Tl3FeCl5 (I4/mcm): theory against experiment

Volume. Calculations give 28.67 Å³/atom with r2SCAN+U, 30.34 Å³/atom with GGA-PBE and 28.42 Å³/atom with r²SCAN. Experiment gives 28.89 Å³/atom (diffraction).